DFT (PBEsol) gives intermetallic In5Sn (space group R32, No. 155) (-2% biaxial strain in the (0001) plane) (remark: doubtful: the k-mesh, or the interpolation on it, may be too coarse) a DOS within ~0.2 eV of EF of 0.524 states/eV per atom.
SevenNet-l3i5 (machine-learned potential) gives copper gallium oxide (CuGaO2) (space group R3m, No. 160) a bulk modulus B of 101 GPa. Experimentally, CuGaO2 (delafossite, R-3m) has a bulk modulus of 202 GPa (powder).
PW91 gives Al2PAs (space group R3m, No. 160) (remark: doubtful: it includes the strain energy of another functional's geometry) an E_form of -0.60 eV atom⁻¹.
PET-OMat-S (machine-learned potential) predicts that a sheet of TiSn3S7Se has an in-plane ⟨Y2D⟩ of 57.41 N/m.
r²SCAN+D3(BJ) predicts that lithium copper hydride (LiCuH2) (space group R-3m, No. 166) (started as C2/m) (remark: doubtful: it includes the strain energy of another functional's geometry) has an E_form of -0.14 eV atom⁻¹.
DFT (r2SCAN) gives Ti2SiGeO8 (space group Immm, No. 71) a harmonic mean of the directional hole effective masses of 1.681 m_e.
DFT-LDA gives cubic Cs3AlF6 (space group Fm-3m) a computed band gap of 6.31 eV.
HSEsol predicts that scandium gallium aluminum nitride (ScGaAl2N4) (space group P3m1, No. 156) (P3m1 order with 40% unlike pairs) (remark: doubtful: it includes the strain energy of another functional's geometry) has an E − E(P3m1 order, 20% unlike pairs) of 2.423 meV/atom.
MACE-MPA-0 (machine-learned potential) predicts that ZnMnSeTe (space group Pm, No. 6) has an E_form of -0.29 eV atom⁻¹.
HSE06@PBE gives GaAlPSb (space group R3m) a computed min. direct gap of 0.886 eV.
PBE+U+D3(BJ) gives copper aluminum oxide (CuAlO2) (space group R3m, No. 160) (remark: doubtful) a DOS within ~0.2 eV of EF of 0.182 states/eV per atom.
DFT (r2SCAN) predicts that intermetallic SrCaBi (space group I4/mmm, No. 139) (remark: doubtful: it includes the strain energy of another functional's geometry) has an E_form of -0.85 eV atom⁻¹.
PET-MAD-S 1.6 (machine-learned potential) predicts that α-quartz SiO2 (space group P3221) (+1.5% biaxial strain in the (11-20) plane, other dimensions held) has an energy difference ΔE with respect to the unstrained lattice of 1.943 meV/atom and a half-trace of the in-plane stress tensor (compression negative) of 1.622 GPa.
DFT (r2SCAN) gives K4SbTaO6 (space group P3, No. 143) (-1.5% uniaxial strain along [0001]) an atomic volume of 16.9 Å^3/atom.
DFT (PBE) predicts that LiInAsCl (space group P-6m2, No. 187) has a DOS within ~0.2 eV of EF of 1.123 states/eV per atom and a Fermi-surface average of vF of 2.271 10⁵ m/s.
hybrid DFT (HSE06) predicts that TiSiC2 (space group P3m1, No. 156) has a computed min. direct gap of 1.672 eV.